Simulation summary

formula; symmetry; system; theory; remark; result; observed
SiO2; #136; with the lattice vectors of GeO2; GLLB-SC; -; reciprocal of the direction-averaged inverse hole effective mass 1.583 m_0; -
Mg3Zn4Te7; #8; -; DFT-HSE06; -; ⟨d⟩ from the Mg site to its 4 NNs 2.786 Å; -
GeSi3; #115; -; GW (G0W0 from PBE); -; calculated band gap 0.85 eV; -
Mg2Zn3S3Te2; #160; -; MACE-MPA-0 (machine-learned potential); -; softest optical mode frequency at q = 0 (negative if unstable) 28.49 cm^-1; -
PtCu3; Pm-3m; -2% biaxial strain in the (110) plane; DFT-HSE06; -; V/N 12.6 Å^3/atom; -
Si3GeC6; #8; [100] axis strained uniaxially by +2.4%; mTASK; -; median optical transition energy 8.145 eV; -
Ti2NbMo5; #131; -; DFT-r2SCAN; -; "DOS within ~0.4 eV of EF 0.965 states/eV per atom; relative energy E_rel (reference: I4/mmm ordering) -0.447 meV per atom"; -
B2 VRu; -; -; HSE12; -; V/N 13.0 Å^3/atom; volume = 13.37 Å³/atom (diffraction)
ScPd5Sb; #123; -; MS-PBEl; -; DOS within ~0.2 eV of EF 0.198 states/eV per atom; -
Cu2ZnGeS4; #31; under 12 GPa pressure; DFT-r2SCAN; -; V/N 16.6 Å^3/atom; -
Co5Ge; #164; under 2.5 GPa pressure; DFT-r2SCAN; -; "DOS within ~0.2 eV of EF 0.897 states/eV per atom; degree of spin polarisation around EF -66.66 %; maximum site-projected spin moment 2.065 μ_B"; -
In4AlP4Sb; R3m; -; DFT-r2SCAN; -; formation energy per atom -0.35 eV atom⁻¹; -
URe2; P63/mmc; +3% uniaxial strain along [0001]; MACE-MPA-0 (machine-learned potential); -; "strain energy per atom 9.808 meV per atom; axial stress under uniaxial loading (tensile positive) 5.389 GPa"; -
HfFe2Al; #123; ordered P4/mmm structure with 33% unlike-atom pairs; PET-OMat-S (machine-learned potential); -; V/N 13.7 Å^3/atom; -
Ta2W2Co; #139; -; DFT-PBEsol; not the ground state; bulk modulus K 248 GPa; -
SrCu2GeS4; P3221; -; MS0; -; formation energy per atom -0.85 eV atom⁻¹; -